Simulation summary

AlB2-type TiB₂, under an applied pressure of 2.5 GPa / MS2 / volume per atom 8 A^3/atom [expt.: TiB2 (P6/mmm) at ambient pressure: volume = 8.59 Å³/atom (diffraction)]
L12 ScAl₃, under an applied pressure of 5 GPa / PET-MAD-S 1.6 (machine-learned potential) / volume per atom 16 A^3/atom
tetragonal NaAlSi [P4/nmm] / SevenNet-0 (machine-learned potential) / volume per atom 21 A^3/atom [expt.: volume = 21.03 Å³/atom (diffraction)]
SrSnP [P4/nmm] / RPBE+D3 / volume per atom 29 A^3/atom
tetragonal MgZn₂S₂Se [I-4m2] / PET-OMat-S (machine-learned potential) / volume per atom 22 A^3/atom
B2 YZn [Pm-3m], biaxially strained by -1% in the (001) plane / PBEsol / volume per atom 22 A^3/atom [expt.: unstrained YZn (Pm-3m): volume = 22.90 Å³/atom (diffraction)]
antifluorite Na₂S [Fm-3m], biaxially strained by +2% in the (001) plane / r²SCAN+D4 / volume per atom 23 A^3/atom [expt.: unstrained Na2S (Fm-3m): volume = 23.39 Å³/atom (diffraction)]
HfScN2 [P4/mmm], 1 + 1 superlattice / SevenNet-l3i5 (machine-learned potential) / volume per atom 12 A^3/atom
ScRh3B [Pm-3m] / PET-OMat-S (machine-learned potential) / volume per atom 14 A^3/atom [expt.: volume = 13.56 Å³/atom (diffraction)]
rhombohedral BaTiO₃ / PET-MAD-S 1.6 (machine-learned potential) / volume per atom 13 A^3/atom [expt.: volume = 12.84 Å³/atom (diffraction)]
Ir / LDA / volume per atom 14 A^3/atom [expt.: volume = 14.15 Å³/atom (diffraction)]
cubic Laves phase SrAl₂ / r2SCAN / volume per atom 23 A^3/atom
tetragonal CdZnS₂ [P-4m2] / Stillinger-Weber (force field) / volume per atom 22 A^3/atom
Pb2ZnTe3 [P-3m1] / LDA / volume per atom 28 A^3/atom
alpha-GeTe [R3m], -2% biaxial strain in the (0001) plane / PBEsol / volume per atom 26 A^3/atom [expt.: unstrained GeTe (Fm-3m): volume = 27.27 Å³/atom (diffraction)]
Pd [Fm-3m], +1.2% uniaxial strain along [001] / PET-OMat-S (machine-learned potential) / volume per atom 15 A^3/atom [expt.: unstrained Pd (Fm-3m): volume = 14.75 Å³/atom (diffraction)]
cubic BeTe [F-43m], under an applied pressure of 2 GPa / PBEsol / volume per atom 21 A^3/atom
cubic LiPdIn₂ [Fm-3m] / optB88-vdW / volume per atom 19 A^3/atom
GaSb, +2% uniaxial strain parallel to [001] / r²SCAN+rVV10 / volume per atom 29 A^3/atom
full-Heusler HfNi₂Sn [Fm-3m] / LDA / volume per atom 14 A^3/atom [expt.: volume = 15.19 Å³/atom (diffraction)]
tetragonal TiRuNiAl [P4mm] / PBE / volume per atom 14 A^3/atom
CsCl-type IrAl / PBE / volume per atom 14 A^3/atom
tetragonal NbSiC₂ [P-4m2] / PBEsol / volume per atom 12 A^3/atom
tetragonal ZrInN₂ [P4/mmm], superlattice, 1/1 stacking / PBEsol / volume per atom 12 A^3/atom